{"formula": "Ge2Al2Te5", "sg": "P-3m1, no. 164", "xc": "PET-MAD-S 1.6 (machine-learned potential)", "remark": "doubtful: it includes the strain energy of another functional's geometry", "formation energy [eV/atom]": -0.27}
{"formula": "Nb2WVO8", "sg": "Cmm2, no. 35", "xc": "PBE", "remark": "not the ground state; doubtful: it includes the strain energy of another functional's geometry", "formation energy [eV/atom]": -2.29}
{"formula": "Ge9Si", "sg": "I-4m2, no. 119", "xc": "r2SCAN+rVV10", "remark": "doubtful: it includes the strain energy of another functional's geometry", "formation energy [eV/atom]": 0.01}
{"formula": "antiperovskite Co3ZnN", "case": "FM", "xc": "PBE", "formation energy [eV/atom]": -0.10}
{"formula": "Pd3Au3Sn2", "sg": "Pmm2", "xc": "PBE", "formation energy [eV/atom]": -0.19}
{"formula": "CuSe", "sg": "P4/nmm, no. 129", "xc": "PBE+D3(BJ)", "formation energy [eV/atom]": -0.03, "observed": "CuSe (P63/mmc): formation enthalpy = -39.6 kJ/mol, or -0.205 eV per atom (at 298 K, by calorimetry)"}
{"formula": "NaS", "sg": "Pm-3m, no. 221", "xc": "LDA", "formation energy [eV/atom]": -0.61, "observed": "Na2S2 (P-62m): formation enthalpy = -412.1 kJ/mol"}
{"formula": "Cd2PCl", "sg": "P3m1", "xc": "PBE+D3(BJ)", "formation energy [eV/atom]": -0.34}
{"formula": "VMnB2", "sg": "Amm2", "xc": "PBEsol", "formation energy [eV/atom]": -0.69}
{"formula": "Ba2Ag2PAs", "sg": "P-6m2", "xc": "optB88-vdW", "remark": "doubtful: it includes the strain energy of another functional's geometry", "formation energy [eV/atom]": -0.83}
{"formula": "InGaSe2Te", "sg": "P3m1, no. 156", "xc": "r2SCAN+D3(BJ)", "formation energy [eV/atom]": -0.45}
{"formula": "TaWSe4", "sg": "P-3m1, no. 164", "xc": "PBE+D3(BJ)", "formation energy [eV/atom]": -0.67}
{"formula": "NbPtSe4", "sg": "P2/m, no. 10", "xc": "MACE-MPA-0 (machine-learned potential)", "remark": "doubtful: it includes the strain energy of another functional's geometry", "formation energy [eV/atom]": -0.49}
{"formula": "Ti4IrPd3", "sg": "P4/mmm, no. 123", "xc": "MACE-MPA-0 (machine-learned potential)", "formation energy [eV/atom]": -0.59}
{"formula": "WN", "sg": "P63mc", "xc": "PBEsol", "formation energy [eV/atom]": -0.23, "observed": "WN (phase not stated): formation enthalpy = -24 kJ/mol, or -0.124 eV/atom"}
{"formula": "MnZnTe2", "sg": "P-3m1, no. 164", "xc": "PBEsol", "remark": "not the ground state", "formation energy [eV/atom]": -0.03}
{"formula": "TaPtS4", "sg": "P2/m", "xc": "r2SCAN+rVV10", "remark": "doubtful: it includes the strain energy of another functional's geometry", "formation energy [eV/atom]": -0.76}
{"formula": "GaSe", "sg": "P6_3/mmc, no. 194", "case": "initial structure: wurtzite", "xc": "LDA", "formation energy [eV/atom]": -0.33, "observed": "GaSe (phase not stated): formation enthalpy = -38 kcal/mol, or -0.824 eV/atom (298 K)"}
{"formula": "Y2In3N5", "sg": "R-3m, no. 166", "xc": "PET-OMat-S+D3(BJ) (machine-learned potential)", "formation energy [eV/atom]": -0.72}
{"formula": "Sn3SiO8", "sg": "R-3, no. 148", "xc": "PBE", "formation energy [eV/atom]": -1.70}
{"formula": "In3Ga2AlSb6", "sg": "C222, no. 21", "xc": "PET-OMAD-S (machine-learned potential)", "formation energy [eV/atom]": -0.09}
{"formula": "Ba3WSe6", "sg": "Fm-3m, no. 225", "xc": "vdW-DF", "formation energy [eV/atom]": -1.26}
{"formula": "LaLu5Al2O12", "sg": "Cm, no. 8", "xc": "PBEsol", "formation energy [eV/atom]": -3.47}
{"formula": "Ga3N2P", "sg": "P3m1, no. 156", "xc": "PET-OMat-S (machine-learned potential)", "formation energy [eV/atom]": -0.27}
{"formula": "TiHf2ZrSi4", "sg": "Pmmm, no. 47", "xc": "PET-OMat-S (machine-learned potential)", "formation energy [eV/atom]": -0.48}
{"formula": "PbSiP2", "sg": "R3m, no. 160", "xc": "PET-MAD-S 1.6 (machine-learned potential)", "remark": "doubtful: it includes the strain energy of another functional's geometry", "formation energy [eV/atom]": -0.01}
{"formula": "GaBAs2", "sg": "R3m, no. 160", "xc": "vdW-DF-C09", "formation energy [eV/atom]": 0.02}
{"formula": "PbTiO2S", "sg": "P4/mmm, no. 123", "xc": "LDA", "formation energy [eV/atom]": -2.15}
{"formula": "LiH2N", "sg": "P42/ncm", "xc": "PBE+D3(BJ)", "formation energy [eV/atom]": -0.56, "observed": "LiH2N (I-4): formation enthalpy = -0.4651 eV/atom (powder, 298.15 K, National Bureau of Standards selected thermochemical value)"}
{"formula": "CuGe2Pb3O6", "sg": "P4mm, no. 99", "xc": "rev-vdW-DF2", "formation energy [eV/atom]": -1.08}
{"formula": "W2GeSiO8", "sg": "I-4, no. 82", "xc": "AM05", "remark": "doubtful: it includes the strain energy of another functional's geometry", "formation energy [eV/atom]": -1.92}
{"formula": "LiYS2", "sg": "R-3m, no. 166", "xc": "PBEsol", "formation energy [eV/atom]": -1.91}